Calculated properties

Q: What does rev-vdW-DF2 give for WN in P63mc?
A: The elastic constant C13 is 241.7 GPa, the elastic constant C33 is 671.1 GPa, the elastic constant C44 is 60.45 GPa, the Poisson's ratio (Hill average) is 0.388, the longitudinal speed of sound in a polycrystal is 5.390 km/s and the transverse speed of sound in a polycrystal is 2.308 km/s.

Q: What does DFT (PBE) give for YSc₂InN₄ in I4̄m2?
A: The elastic constant C13 is 108.4 GPa, the elastic constant C33 is 307.8 GPa, the elastic constant C44 is 130.3 GPa, the Poisson's ratio (Hill average) is 0.225, the longitudinal speed of sound in a polycrystal is 7.610 km/s and the transverse speed of sound in a polycrystal is 4.533 km/s.

Task: estimate the DFT (PBEsol) result for ScAlO₃ in R3c.
Answer: elastic constant C13 99.48 GPa, elastic constant C33 251.0 GPa, elastic constant C44 104.1 GPa, Poisson's ratio (Hill average) 0.269, longitudinal speed of sound in a polycrystal 8.950 km/s and transverse speed of sound in a polycrystal 5.029 km/s
In the lab, ScAlO3 (perovskite, Pnma) shows a longitudinal speed of sound of 10.08 km/s (isotropic aggregate) and a transverse speed of sound of 5.72 km/s (isotropic aggregate).

Task: estimate the PBE+D3(BJ) result for CuO in P4₂/mmc.
Answer: elastic constant C13 131.2 GPa, elastic constant C33 352.9 GPa and elastic constant C44 7.79 GPa

Task: estimate the DFT (PBEsol) result for KBiO₂ in R3̄m (lattice fixed to that of RbBiO₂).
Answer: elastic constant C13 21.77 GPa, elastic constant C33 91.66 GPa, elastic constant C44 21.13 GPa, Poisson's ratio (Hill average) 0.254, longitudinal speed of sound in a polycrystal 3.912 km/s and transverse speed of sound in a polycrystal 2.247 km/s

Q: What does GFN1-xTB (tight binding) give for NbS₂ in P3̄m1?
A: The elastic constant C13 is 54.27 GPa, the elastic constant C33 is 214.2 GPa and the elastic constant C44 is 19.56 GPa.

Task: estimate the DFT (PBEsol) result for CsAu₃O₂ in P3̄m1.
Answer: elastic constant C13 7.12 GPa, elastic constant C33 11.54 GPa, elastic constant C44 3.00 GPa, Poisson's ratio (Hill average) 0.352, longitudinal speed of sound in a polycrystal 1.464 km/s and transverse speed of sound in a polycrystal 0.700 km/s

Task: estimate the DFT (PBEsol) result for MoP in I4₁md.
Answer: elastic constant C13 167.3 GPa, elastic constant C33 326.6 GPa, elastic constant C44 111.3 GPa, Poisson's ratio (Hill average) 0.284, longitudinal speed of sound in a polycrystal 7.341 km/s and transverse speed of sound in a polycrystal 4.031 km/s

Task: estimate the PBE+D3(BJ) result for Al₃PAs₂ in P3m1.
Answer: elastic constant C13 40.90 GPa, elastic constant C33 152.3 GPa and elastic constant C44 37.24 GPa

Task: estimate the DFT (PBE) result for ordered BeTe₀.₅S₀.₅ in P4̄m2.
Answer: elastic constant C13 45.27 GPa, elastic constant C33 117.8 GPa and elastic constant C44 60.38 GPa

Q: What does DFT (PBEsol) give for Y₂GaAlO₆ in P6̄m2?
A: The elastic constant C13 is 147.7 GPa, the elastic constant C33 is 264.8 GPa, the elastic constant C44 is 115.8 GPa, the Poisson's ratio (Hill average) is 0.306, the longitudinal speed of sound in a polycrystal is 7.456 km/s and the transverse speed of sound in a polycrystal is 3.945 km/s.

Q: What does DFT (r2SCAN) give for YAlN₂ in P4/mmm?
A: The elastic constant C13 is 107.7 GPa, the elastic constant C33 is 363.9 GPa and the elastic constant C44 is 159.4 GPa.

Q: What does DFT (PBEsol) give for Li2GeMoO6 in R-3?
A: The elastic constant C13 is 108.6 GPa, the elastic constant C33 is 292.4 GPa, the elastic constant C44 is 112.8 GPa, the Poisson's ratio (Hill average) is 0.228, the longitudinal speed of sound in a polycrystal is 7.927 km/s and the transverse speed of sound in a polycrystal is 4.707 km/s.

Q: What does PBE+D3(BJ) give for Mg4ZnSe5 in I4/m?
A: The elastic constant C13 is 32.26 GPa, the elastic constant C33 is 135.2 GPa, the elastic constant C44 is 46.10 GPa, the Poisson's ratio (Hill average) is 0.210, the longitudinal speed of sound in a polycrystal is 5.337 km/s and the transverse speed of sound in a polycrystal is 3.234 km/s.

Task: estimate the rev-vdW-DF2 result for TiNbCN in P4/mmm.
Answer: elastic constant C13 134.5 GPa, elastic constant C33 643.6 GPa, elastic constant C44 164.9 GPa, Poisson's ratio (Hill average) 0.231, longitudinal speed of sound in a polycrystal 9.160 km/s and transverse speed of sound in a polycrystal 5.417 km/s
As measured, TiNbCN (alloy, Fm-3m) has a Poisson's ratio of 0.22 (sound velocity).

Q: What does DFT (PBE) give for Ca₃ZnO₄ in P6̄m2?
A: The elastic constant C13 is 56.92 GPa, the elastic constant C33 is 182.0 GPa, the elastic constant C44 is 59.26 GPa and the Poisson's ratio (Hill average) is 0.349.

Task: estimate the revPBE result for NiCuAl₂ in P4/mmm.
Answer: elastic constant C13 120.0 GPa, elastic constant C33 153.8 GPa, elastic constant C44 109.9 GPa, Poisson's ratio (Hill average) 0.305, longitudinal speed of sound in a polycrystal 6.171 km/s and transverse speed of sound in a polycrystal 3.267 km/s

Q: What does DFT (PBE) give for Na₃SI in R3 (lattice fixed to that of Ag₃SI)?
A: The elastic constant C13 is 38.68 GPa, the elastic constant C33 is 60.92 GPa, the elastic constant C44 is 12.46 GPa, the Poisson's ratio (Hill average) is 0.387, the longitudinal speed of sound in a polycrystal is 4.422 km/s and the transverse speed of sound in a polycrystal is 1.901 km/s.

Q: What does PBE+D3(BJ) give for 1T-TaS2 in P-3m1?
A: The elastic constant C13 is 11.24 GPa, the elastic constant C33 is 59.60 GPa, the elastic constant C44 is 20.64 GPa and the Poisson's ratio (Hill average) is 0.189.

Task: estimate the DFT (PBE) result for ordered ZnSe₀.₅Te₀.₅ in P3m1.
Answer: elastic constant C13 26.21 GPa, elastic constant C33 95.84 GPa and elastic constant C44 19.77 GPa

Q: What does PBE+D3(BJ) give for In₈TeSSe₆ in R3m?
A: The elastic constant C13 is 12.10 GPa, the elastic constant C33 is 31.93 GPa, the elastic constant C44 is 10.15 GPa and the Poisson's ratio (Hill average) is 0.260.

Task: estimate the DFT (PBEsol) result for Cd₆S₅Se in P3m1.
Answer: elastic constant C13 43.39 GPa, elastic constant C33 93.43 GPa, elastic constant C44 14.55 GPa, Poisson's ratio (Hill average) 0.369, longitudinal speed of sound in a polycrystal 4.077 km/s and transverse speed of sound in a polycrystal 1.859 km/s

Q: What does DFT (PBEsol) give for ZnSiN₂ in R3m?
A: The elastic constant C13 is 95.62 GPa, the elastic constant C33 is 369.6 GPa and the elastic constant C44 is 78.13 GPa.

Q: What does GFN1-xTB (tight binding) give for ordered Sn₀.₂Si₀.₈C in P3m1?
A: The elastic constant C13 is 80.28 GPa, the elastic constant C33 is 421.7 GPa, the elastic constant C44 is 92.60 GPa, the Poisson's ratio (Hill average) is 0.246, the Vickers hardness (empirical estimate) is 18.40 GPa and the longitudinal speed of sound in a polycrystal is 9.336 km/s.

Task: estimate the DFT (PBEsol) result for D022 TaAl₃.
Answer: elastic constant C13 59.41 GPa, elastic constant C33 290.6 GPa, elastic constant C44 109.9 GPa, Poisson's ratio (Hill average) 0.188, longitudinal speed of sound in a polycrystal 6.398 km/s and transverse speed of sound in a polycrystal 3.965 km/s

Task: estimate the r²SCAN+D3(BJ) result for Janus SnSSe.
Answer: elastic constant C13 11.74 GPa, elastic constant C33 28.92 GPa, elastic constant C44 9.25 GPa and Poisson's ratio (Hill average) 0.242

Q: What does DFT (PBE) give for ScInN2 in R-3m?
A: The elastic constant C13 is 88.16 GPa, the elastic constant C33 is 339.4 GPa and the elastic constant C44 is 76.32 GPa.

Q: What does r²SCAN+rVV10 give for YAlInN₃ in P3m1?
A: The elastic constant C13 is 98.83 GPa, the elastic constant C33 is 410.5 GPa, the elastic constant C44 is 100.3 GPa, the Poisson's ratio (Hill average) is 0.288, the longitudinal speed of sound in a polycrystal is 7.176 km/s and the transverse speed of sound in a polycrystal is 3.915 km/s.

Task: estimate the DFT (PBE) result for δ1-MoN.
Answer: elastic constant C13 216.9 GPa, elastic constant C33 726.5 GPa, elastic constant C44 117.3 GPa, Drude plasma energy (mean over directions) 7.551 eV, Drude plasma energy (in the basal plane) 7.115 eV and Drude plasma energy (along c) 8.356 eV

Task: estimate the DFT (PBE) result for ordered AlP₀.₅As₀.₅ in R3m.
Answer: elastic constant C13 37.32 GPa, elastic constant C33 149.4 GPa, elastic constant C44 38.25 GPa, Poisson's ratio (Hill average) 0.257, Vickers hardness (empirical estimate) 6.539 GPa and longitudinal speed of sound in a polycrystal 6.647 km/s

Q: What does DFT (r2SCAN) give for L10 TiGa in P4/mmm?
A: The elastic constant C13 is 92.70 GPa, the elastic constant C33 is 205.6 GPa, the elastic constant C44 is 116.8 GPa, the Poisson's ratio (Hill average) is 0.244, the longitudinal speed of sound in a polycrystal is 6.073 km/s and the transverse speed of sound in a polycrystal is 3.536 km/s.

Task: estimate the DFT (PBEsol) result for Be2Zn3S4Se in R3m.
Answer: elastic constant C13 45.97 GPa, elastic constant C33 168.3 GPa, elastic constant C44 34.14 GPa, Poisson's ratio (Hill average) 0.289, longitudinal speed of sound in a polycrystal 5.811 km/s and transverse speed of sound in a polycrystal 3.164 km/s